Calculated properties

C4CoCsO4 in I-4
functional: r²SCAN
calculated direct band gap: 4.234 eV

Br2Cl2MgRb2 in I4/mmm
functional: HSE
calculated direct band gap: 5.791 eV

Lu2MgSe6Si in R-3
functional: GGA-PBEsol
calculated direct band gap: 0.752 eV

ordered In0.25Al0.75P0.5Sb0.25As0.25 in Cm, -2% (100) biaxial strain
functional: HSE
calculated direct band gap: 1.699 eV
direction-averaged hole mass m_h (harmonic mean): 0.258 m_0
total energy per atom referenced to zero strain: 10.04 meV atom⁻¹
average in-plane stress (tensile positive): -3.385 GPa

MgAl2Te4 in I422, at 4 GPa
functional: HSE
calculated direct band gap: 0.441 eV

Pb5S3SnTe3 in Cm
functional: HSE
calculated direct band gap: 0.874 eV

As2Be in C2/c, P = 8 GPa
functional: HSE
calculated direct band gap: 1.066 eV
direction-averaged hole mass m_h (harmonic mean): 0.210 m_0

NaBiSn2O6 in Cmm2
functional: PBE0
calculated direct band gap: 4.553 eV

SrCaFeH6 in F-43m
functional: HSE
calculated direct band gap: 3.885 eV

cubic BaSi2, +1.2% (001) biaxial strain
functional: GW (G0W0 from r²SCAN)
remark: doubtful
calculated direct band gap: 0.347 eV
observed: BaSi2 (Pnma): smallest direct gap = 1.39 eV (film, 500 nm, 295 K, direct absorption edge from photocurrent spectrum)

C14H10 in P2_1, P = 3 GPa
functional: HSE06+D3(BJ)
calculated direct band gap: 3.360 eV

Li6Sr4TaNbN8 in C2
functional: rMGGAC
calculated direct band gap: 3.444 eV